1. Ti₃GeC₂ MAX phase: BEEF-vdW modulus of elasticity in shear (isotropic) 129 GPa, aggregate Young's modulus 311 GPa, effective isotropic Poisson ratio 0.203, C11 350 GPa, C12 88.8 GPa, C13 91.3 GPa [experiment: shear modulus 142 GPa, Young's modulus 347 GPa (polycrystal, 298 K, resonant ultrasound spectroscopy), Poisson's ratio 0.19 (300 K, ultrasonic pulse echo)]
2. orthorhombic Ba₂BiInSe₅ (Cmc2₁, orthorhombic): PBEsol atomic volume 30 Å³ per atom [experiment: volume 30.29 Å³/atom (293 K, diffraction)]
3. triclinic K₂Mo₂O₇ (P1̄, triclinic): PBE0 static dielectric constant ε0 11 [experiment: static permittivity 7.5 (triclinic, ceramic, microwave frequency, sintered at 460 °C)]
4. zircon-type ErVO₄: optB86b-vdW bulk modulus B0 144 GPa [experiment: bulk modulus 134 GPa (single crystal, single-crystal XRD in helium)]